DFT results

| formula | space group | case | experiment | functional | remark | result |
|---|---|---|---|---|---|---|
| FeMnNi₄Pt₄ | P4mm, tetragonal | - | - | PET-OMat-S (machine-learned potential) | not the ground state; without LO-TO splitting | highest phonon wavenumber at q = 0 (without LO–TO splitting) 272 1/cm |
| La₂MnNi₃Sn₄ | P-4m2, tetragonal | - | - | PET-OMat-S (machine-learned potential) | not the ground state | formation energy per atom -0.50 eV atom⁻¹ |
| AgCo₃Ti₈ | P4/mmm, tetragonal | - | - | PET-OMat-S (machine-learned potential) | without LO-TO splitting | highest phonon wavenumber at q = 0 (without LO–TO splitting) 329 1/cm |
| Al₅MnOs₆ | Cmmm, orthorhombic | - | - | PBEsol+DMFT | - | calculated bandgap 0.00 eV |
| Al₅AsN₃P | Imm2, orthorhombic | +1% biaxial strain in the (010) plane | - | WC | - | calculated bandgap 0.00 eV |
| Fe₂Si₂Th | I4/mmm, tetragonal | - | - | DFT-PBEsol | - | incompressibility 168 GPa |
| H₂KO₄P | Fdd2, orthorhombic | - | volume 11.85 Å³/atom (diffraction) | MACE-MPA-0 (machine-learned potential) | - | average volume per atom 12.8 A^3/atom |
| Cu₄Ru₃Ta₃ | P3m1, trigonal | - | - | MACE-MPA-0 (machine-learned potential) | - | G_VRH 51.37 GPa; modulus of elasticity (Hill average) 139.9 GPa; elastic tensor component C11 274.1 GPa; elastic tensor component C12 187.2 GPa; elastic tensor component C13 87.90 GPa; elastic tensor component C33 265.1 GPa |
| NiRu₂Si₂Sn | P4/mmm, tetragonal | on the lattice of Ru2NiGeSi2 | - | DFT-r2SCAN | doubtful: a control may not isolate what it is meant to, or may not be quite as described | incompressibility 308 GPa |
| C₁₆H₄Cl₄N₄ | P-1, triclinic | at 0.5 GPa | C16H4Cl4N4 (P-1) at ambient pressure: volume 12.89 Å³/atom (296 K, diffraction) | rVV10 | - | average volume per atom 12.0 A^3/atom |
| Mo₃S₇TaTe | P3m1, trigonal | +4.5% shear strain between [11-20] and [1-100] | - | rev-vdW-DF2 | - | density of electronic states g(E) within roughly 0.4 eV on either side of the Fermi level 0.248 states/eV per atom; strain energy 8.906 meV per atom; shear stress component 3.249 GPa |
| MnSe₃Ta | P2₁/m, monoclinic | - | - | rVV10 | - | magnetic moment per atom 0.00 μB per atom |
| Hf₃Se₃Te₅Zr | P3m1, trigonal | at 2 GPa | - | optPBE-vdW | - | average volume per atom 27.9 A^3/atom |
| AsMg₆Pd₈Sb | P2/m, monoclinic | - | - | DFT-r2SCAN | - | average volume per atom 16.0 A^3/atom |
| BrCl₄Cs₂IRh | I4mm, tetragonal | - | - | vdW-DF-C09 | - | density of electronic states g(E) within roughly 0.2 eV on either side of the Fermi level 1.082 states/eV per atom; spin polarization ratio near the Fermi energy -46.71 %; maximum spin magnetic moment on a single atom 0.410 Bohr magnetons |
| CuSe₃TiTl | P2₁/m, monoclinic | - | - | mBEEF | - | calculated E_g^dir 0.532 eV |